DFT results

NiZrS2 in P3m1 by r2SCAN => net magnetic moment 0.00 μB/atom
U2NiP2 in P63/mmc by r2SCAN => formation energy -1.12 eV/atom
CuInF6 in R-3 by r2SCAN => computed band gap once filled with Li 1.33 eV
disilver oxalate (AgCO2) in P21/c by r2SCAN+rVV10 => computed band gap 2.69 eV
PbF3 in R-3m by r2SCAN+rVV10 => share of Pb s in the valence edge 30 %
Mg3Ru5PdSn3 in Imm2 by r2SCAN => net magnetic moment 0.00 μB/atom
Fr2GeF6 in Fm-3m by r2SCAN+rVV10 => density 5.66 g/cm³
LiYZrO4 in Pca21 by r2SCAN => volume 12.5 Å³/atom
RbSb4F13 in I4/m by r2SCAN+D3 => density 4.68 g/cm³, energy above competing phases 72 meV/atom
Zr2CuAl3 in P63/mmc, spin-restricted by r2SCAN => volume 16.8 Å³/atom
CsVS2 in Immm by r2SCAN+rVV10 => net magnetic moment 0.00 μB/atom
MnVO4 in P21/c by r2SCAN+rVV10 => net magnetic moment 0.67 μB/atom
defect pyrochlore CsTaTeO6 in Imma by PBE => net magnetic moment 0.00 μB/atom
SrLaFeO4 in I4mm by PBE with spin-orbit coupling in second variation => anisotropy constant K in PBE 0.00 MJ/m³, anisotropy energy per magnetic atom in PBE 0.002 meV, orbital moment of the most magnetic atom in PBE 0.027 μB
vacancy-ordered double perovskite cesium hexaiodostannate(IV) by HSE06 => computed band gap 0.77 eV
KNaAg3F5 in I4mm by r2SCAN+U => computed band gap 0.89 eV
ZrGeTe in P4/nmm by PBE => volume 22.0 Å³/atom; vs measured: volume = 21.42 Å³/atom (diffraction)
FeGaF6 in R-3 by r2SCAN => shear modulus 44 GPa, Young's modulus 91 GPa
K2Nb2WO9 in P21/m by r2SCAN => volume 13.0 Å³/atom
RbBiS2 in R-3m by r2SCAN => formation energy -0.91 eV/atom
Mn2Ni4GaGe in R-3m, transition: Curie by PBE linear response, Monte Carlo => Curie temperature by linear response 425 K
Tl4WO5 in Aea2 by r2SCAN => net magnetic moment 0.00 μB/atom
Gd2YH4 in P-3m1 by r2SCAN => energy above competing phases 29 meV/atom, states at Fermi level 0.26 per eV per atom
aluminum orthovanadate (AlVO4) in Pnnm by r2SCAN => formation energy -2.82 eV/atom
RuSi4P4 in C2 by r2SCAN => computed band gap 1.21 eV; vs measured: RuSi4P4 (P1): optical gap = 1.9 eV (at an unstated temperature, by diffuse reflectance)
NaAlO2 in P41212 by PBEsol => computed band gap 3.63 eV
GdNi2As2 in P4/nmm by r2SCAN (remark: the magnetic order is undecided) => largest atomic moment 7.06 μB, magnetisation 0.00 T, size of the spin polarisation at Fermi level 0.0 %, lead of parallel spins over the best other order -3 meV per magnetic atom
Cs2FeIF6 in P4/m by r2SCAN+U => computed band gap 0.15 eV
W7Al2 in P-3m1 by r2SCAN => formation energy 0.05 eV/atom
K2Ag2SiTe4 in Ibam by r2SCAN+rVV10 => net magnetic moment 0.00 μB/atom
cerium(III) nitride (CeN) in Fm-3m by r2SCAN => computed band gap 0.00 eV; vs measured: band gap = 0 eV (a metal, no gap)
YAgO2 in P63/mmc by r2SCAN => energy above competing phases -7 meV/atom